| Compound | Symmetry | System | Method | Remark | Calculated smallest direct gap [eV] | measured |
|---|---|---|---|---|---|---|
| ZnGeBr6 | - | 2D form | PW91 | - | 1.473 | - |
| potassium yttrium tetrafluoride | R-3m, No. 166 | [0001], [1-100] shear strain component = +3% | HSE06@PBE | - | 9.234 | - |
| Sn3CdO4 | - | 2D form | PBEsol | - | 1.593 | - |
| KBiTi2O6 | P4/mmm, No. 123 | fixed KBiZr2O6 cell | HSE03 | - | 2.879 | unstrained K0.5Bi0.5TiO3 (alloy, P4mm): optical gap 3.01 eV (ceramic, direct, (αhν)^2 plot, UV-visible Tauc plot) |
| rock-salt cesium chloride | Fm-3m, No. 225 | - | HSEsol | - | 6.003 | CsCl (Pm-3m): band gap 8.2 eV |
| In2GaAlSe6 | R3, No. 146 | +2% uniaxial strain parallel to [0001] | r²SCAN | doubtful: the gap is so narrow that the bands may be crossed or inverted | 0.193 | - |
| hexabromodisilane | C2/m, No. 12 | [100], [010] shear strain component = +3.38% | HSE06 | - | 5.129 | - |
| wurtzite aluminum antimonide | - | [1-100], [0001] shear strain component = +1.5% | GW (G₀W₀@PBE) | - | 1.618 | unstrained AlSb (zincblende, F-43m): smallest direct gap 2.22 eV |
| tungsten trioxide | Cmcm, No. 63 | - | HSE06@PBE | - | 3.019 | WO3 (P21/c): smallest direct gap 3.5 eV (direct optical gap, photoelectrochemical) |
| Sb2O2ClBr | - | 2D form, +4.8% in-plane uniaxial strain perpendicular to the shortest lattice vector | LDA | - | 1.728 | - |
| AlSi2TaO8 | I-4m2 | - | HSEsol | - | 6.140 | - |
| indium monotelluride | - | 2D form, fixed InSe cell | PBEsol | - | 1.815 | - |
| Ca2AsH | P-6m2, No. 187 | under 6 GPa pressure | LAK | - | 2.153 | - |
| InGaS2 | - | 2D form | PBE | - | 1.989 | - |
| In3GaSbP3 | R3m, No. 160 | under biaxial strain of -0.5% in the (0001) plane | PBE | - | 0.200 | - |
| TiSnS4 | P3m1, No. 156 | fixed ZrSnS4 cell | GW (G₀W₀@PBE) | - | 1.710 | - |
| rhombohedral barium titanate | R3m, No. 160 | +1.6% (10-10) biaxial strain, out-of-plane dimension fixed | HSE06 | - | 4.782 | unstrained BaTiO3 (tetragonal, P4mm): smallest direct gap 3.13 eV (single crystal, 298 K, from k^2 extrapolation, optical absorption edge) |
| cubic perovskite barium zirconate | - | uniaxial strain ∥ [001]: +2.4%, transverse dimensions constant | LDA | - | 3.202 | unstrained BaZrO3 (cubic perovskite, Pm-3m): smallest direct gap 5.3 eV (Γ-Γ) |
| Sn2Ge2SeTe3 | Pm, No. 6 | uniaxial strain ∥ [100]: -2.25%, transverse dimensions constant | HSE06@PBE | doubtful: the step to a band edge, which was taken from another method's bands, may not hold here | 0.656 | - |
| HfTiO4 | R-3m | - | GW (G₀W₀@PBE) | - | 3.240 | - |
| Pb2SeTe | R-3m, No. 166 | - | HSE06 | - | 0.817 | PbSe0.5Te0.5 (alloy, Fm-3m): band gap 0.3 eV (300 K, optical gap) |
| hafnium silicate | P-6m2, No. 187 | under biaxial strain of -1% in the (10-10) plane | HSEsol | - | 6.385 | - |
| RbBe2BO3F2 | R32 | on the lattice of KBe2BO3F2 | r²SCAN+D3(BJ) | - | 7.633 | unstrained RbBe2BO3F2 (R32): optical gap 7.75 eV (UV absorption edge) |
| Al3GaAs4 | P-43m, No. 215 | - | GW (G₀W₀@PBE) | - | 1.882 | Ga0.25Al0.75As (alloy, F-43m): smallest direct gap 2.42 eV (300 K, Schottky barrier photoresponse) |